formula & space group & system & observed & functional & result \\
\hline
monoclinic CuBSe2 & C2/m & calculated at 300 K & - & r2SCAN & median relaxation time τ of the heat carriers in the most thermally resistive direction 4.5 ps \\
hexagonal La3Pd2PtIn3 & P-62m & - & - & r2SCAN & Pt-site Vzz 4.74 ×10²¹ V/m²; ηQ(Pt) 0.00 \\
monoclinic AgCd2InS4 & Cm & - & - & GW (G₀W₀@r²SCAN) & computed smallest direct gap 1.52 eV; computed band gap with SOC 1.51 eV; computed SOC-corrected minimum direct gap 1.51 eV \\
monoclinic silver permanganate (AgMnO4) & P21/c & Cr dopant on a Mn site, in equilibrium with the host's decomposition products & - & r²SCAN with HSE06 band edges & formation energy at the VBM for charge state 0 0.88 eV; formation energy at the VBM for charge state -1 1.08 eV \\
cubic magnesium orthosilicate (Mg2SiO4) & Fd-3m & P dopant on a Si site, defect formation energy minimized over growth conditions & - & r²SCAN with HSE06 band edges & defect formation enthalpy with the Fermi energy at midgap 0.36 eV \\
tetragonal CsAuBr3 perovskite & I4/mmm & lattice parameters and atomic positions from r2SCAN+rVV10 & band gap 1.6 eV (optical measurement) & G₀W₀@r²SCAN & computed bandgap energy 0.9 eV \\
AgCu2SbS4 & I-42m & holes & - & HSE06 with spin–orbit coupling & thermopower S with 1e+18 carriers/cm³ at 900 K 315 uV/K; thermopower S with 1e+19 carriers/cm³ at 900 K 502 uV/K; thermopower S with 1e+20 carriers/cm³ at 900 K 318 uV/K; thermopower S with 1e+21 carriers/cm³ at 900 K 151 uV/K \\
monoclinic Pd2AuGa4 & C2/m & - & - & r2SCAN & unsigned quadrupole coupling constant (QCC) of Au 416 MHz; Au NQR frequency ν_NQR (highest line) 218 MHz \\
trigonal SrInMoF6 & P-31c & - & - & r²SCAN with spin–orbit coupling & local orbital moment on Mo for spin quantisation along the c axis -0.075 μ_B; μ_orb of Mo (spins ∥ [1 −1 0]) -0.066 μ_B \\
Ba2AuIn & P4/mmm & - & - & r2SCAN & Au-site Vzz -4.75 ×10²¹ V/m²; ηQ(Au) 0.00 \\
monoclinic ZnSO4·H2O & C2/c & calculated at 300 K & - & r2SCAN & median free path of the heat carriers 11 nm; τ_median of heat-conducting phonons 4.2 ps \\
Pb3Ti2O7 & I4/mmm & electrons & - & HSE06 with spin–orbit coupling & thermopower S with 1e+18 carriers/cm³ at 300 K -565 uV/K; thermopower S with 1e+19 carriers/cm³ at 300 K -366 uV/K; thermopower S with 1e+20 carriers/cm³ at 300 K -170 uV/K; thermopower S with 1e+21 carriers/cm³ at 300 K -48 uV/K \\